Simulation summary

B3LYP run on rhombohedral LaAlO3 (R-3c) finished: calculated direct gap E_g,dir = 5.902 eV [experimental value: band gap 5.6 eV (single crystal, optical measurement)]
WC run on calcium zirconium oxide (R-3c, No. 167) finished: calculated direct gap E_g,dir = 3.878 eV
LDA run on CdRbAsF6 (P312, No. 149) finished: calculated direct gap E_g,dir = 4.106 eV
RS-DDH run on rocksaline MoMgN2, +2% uniaxial strain along [0001] finished: calculated direct gap E_g,dir = 2.275 eV
evGW0@PBEsol run on Mg3SSe2 (Immm, No. 71) finished: calculated direct gap E_g,dir = 3.211 eV
HSEsol run on delafossite YCuO2 (R-3m), +3% shear strain between [11-20] and [1-100] finished: calculated direct gap E_g,dir = 3.995 eV
HSE06 run on cesium hexafluoroaurate(V) (R-3m, No. 166), +1% biaxial strain in the (0001) plane finished: calculated direct gap E_g,dir = 4.766 eV
r2SCAN+D4 run on tellurobismuthite (bismuth(III) telluride), -1.2% uniaxial strain along [1-100] finished: calculated direct gap E_g,dir = 0.755 eV [experimental value: unstrained Bi2Te3 (R-3m): smallest direct gap 0.18 eV]
HSE06 run on chalcopyrite cadmium germanium diarsenide, at 2 GPa finished: calculated direct gap E_g,dir = 0.637 eV [experimental value: CdGeAs2 (I-42d) at ambient pressure: band gap 0.53 eV (0 K)]
HSE06 run on Al2GaP3 (P3m1, No. 156), -3.6% biaxial strain in the (0001) plane, other dimensions held finished: calculated direct gap E_g,dir = 3.388 eV
r²SCAN run on LaNaO2 (R-3m) finished: calculated direct gap E_g,dir = 2.523 eV
r²SCAN run on gallium(III) nitride (R3m, No. 160), at 7.5 GPa finished: calculated direct gap E_g,dir = 2.478 eV [experimental value: GaN (2H, P63mc) at ambient pressure: band gap 3.4 eV]
WC run on strontium orthogermanate (P21/m, No. 11), at 4 GPa finished: calculated direct gap E_g,dir = 3.760 eV
PBEsol run on LaCaAsTe (R3m, No. 160) finished: calculated direct gap E_g,dir = 1.192 eV
LDA+U run on Na3MoO3F3 (R3) finished: calculated direct gap E_g,dir = 4.311 eV
HSE06 run on HfSi5C6 (R3), +3% biaxial strain in the (0001) plane, other dimensions held finished: calculated direct gap E_g,dir = 3.062 eV